Simulation summary

Formula, Space group, Case, Functional, Remark, Volume [Å³ per atom], experiment
tetragonal ordered Sn0.125Si0.875, I-42m, -2% equibiaxial strain in (001), r2SCAN, -, 21.1, -
trigonal RuMn2C6N6, P-31m, -, MACE-MPA-0 (machine-learned potential), not the ground state, 14.7, -
tetragonal SnHgSe2, P4/mmm, -, rVV10, -, 26.8, -
orthorhombic Al4Ni2TaTi, Pmm2, [001] axis strained uniaxially by -3%, PET-OMat-S (machine-learned potential), -, 14.5, -
monoclinic V2HfSrO8, C2/m, -, HSE12s+SOC, -, 15.3, -
HgWO4, C2/c, -, PBEsol, -, 13.5, "volume 13.47 Å³/atom (295 K, diffraction)"
rhombohedral AlIn6As6P, R3m, -, r2SCAN, -, 27.2, -
rhombohedral ZnCdMg2O4, R3m, -, r2SCAN, -, 10.3, -
rhombohedral LaH2Br, R-3m, P = 3 GPa, r²SCAN+D3(BJ), -, 17.3, -
orthorhombic InLaTe2, Amm2, -, LDA, -, 29.3, -
WOBr2I2, C2/m, -, vdW-DF-cx, -, 28.2, -
InAlPAs, R3m, -, PBEsol, -, 24.1, -
Ba2AuAgAs2, Amm2, -, PBEsol, -, 26.6, -
tetragonal Ga3Y6Zn2Si, I4mm, -, SevenNet-l3i5 (machine-learned potential), -, 22.7, -
cubic vanadium metal, Im-3m, [111] axis strained uniaxially by +0.75%, MEAM (force field), -, 14.0, "unstrained V (Im-3m): volume 13.83 Å³/atom (298 K, diffraction)"
tetragonal SnTaBa2O6, P4/mmm, [110] axis strained uniaxially by +0.75%, PBEsol, -, 14.4, -